Simulation summary

| crystal | symmetry | system | theory | remark | result | measured |
|---|---|---|---|---|---|---|
| tetragonal Al5FeSc | P4/mmm, no. 123 | neutral Sc on the Al site (Sc_Al) (12-fold site), 28-atom cell | GGA-PBEsol | doubtful: the average over energy may be far from the value at the Fermi level itself, and can even change the other way | density of states within about 0.4 eV of the Fermi level 0.523 states/eV per atom | - |
| chalcopyrite ZnGeP2 | I-42d | - | GGA-PBEsol | - | theoretical widest gap near the Fermi level 1.067 eV; theoretical gap between filled and empty levels 1.067 eV | band gap 2.0 eV (single crystal, absorption edge and electroreflectance) |
| BaCuSi | P4/nmm | (100) surface, 4.2 Å film | rev-vdW-DF2 | - | work function 3.59 eV | - |
| monoclinic Ir3Mg2Zn6 | C2/m, no. 12 | neutral Ir monovacancy (V_Ir) (next to 1 Ir, 3 Mg and 8 Zn), 33-atom cell, from the pure elements | GGA-PBEsol | - | formation energy 1.15 eV | - |
| SmAgPb | P63mc | (10-10) surface, 4.2 Å film | GGA-PBEsol | - | mean distance to the nearest neighbour 2.963 Å; distance between the film's outermost nuclei 3.012 Å; shortest distance between two atoms 2.795 Å | - |
| monoclinic Au5In2 | C2/c, no. 15 | (001) surface plane, 3.8 Å film | AM05 | - | work function 3.67 eV | - |
| hexagonal dilithium peroxide | P63/mmc, no. 194 | As dopant on an O site (As_O), 25% As | r²SCAN | - | lattice constant a 3.124 Å; lattice constant c 9.883 Å; mean distance from the doped site to its nearest neighbour 1.737 Å; change in volume per atom 31.18 % | - |
| Sr2PtZn3Ge4 | P-4m2 | neutral Ge vacancy (site 1 of 3), 30-atom cell | r²SCAN+SOC | - | density of states within about 0.4 eV of the Fermi level 0.323 states/eV per atom | - |
| KSmPdO3 | C2/m | - | MACE-MPA-0+D3(BJ) (machine-learned potential) | - | formation energy -2.15 eV per atom | - |
| orthorhombic La3O7Sb | Cmcm, no. 63 | neutral O self-interstitial (O_i), 44-atom cell, from the pure elements | HSE06 | - | formation energy 1.14 eV | - |
| tetragonal CCrFe2Ga | P4/mmm, no. 123 | - | r²SCAN | - | density of states within about 0.4 eV of the Fermi level 0.664 states/eV per atom; spin polarisation near the Fermi level -30.28 %; largest spin moment on one atom 2.235 μB | - |
| monoclinic Na2S3U | C2/m, no. 12 | (010) surface plane, 11.9 Å film | HSE06 | - | largest spin moment on one atom 1.872 μB | - |
| tetragonal AgIn3P2Te2 | P-4m2, no. 115 | - | GGA-PBEsol | - | theoretical gap between filled and empty levels 0.000 eV | - |
| Mg8PdAu2 | Immm | (001) surface, 6.2 Å film | GGA-PBEsol | - | surface energy 0.97 J/m² | - |
| tetragonal AuBa2 | I4/mcm, no. 140 | - | GGA-PBEsol | - | elastic constant C33 36.47 GPa; elastic constant C44 4.25 GPa; Poisson's ratio (Hill average) 0.345; longitudinal speed of sound in a polycrystal 2.235 km/s; transverse speed of sound in a polycrystal 1.086 km/s; elastic Debye temperature 107.7 K | - |
| orthorhombic Ru3TaTi2 | Cmmm, no. 65 | (010) surface plane, 6.5 Å film | WC | doubtful: it includes the strain energy of another functional's geometry | surface energy 2.63 J/m² | - |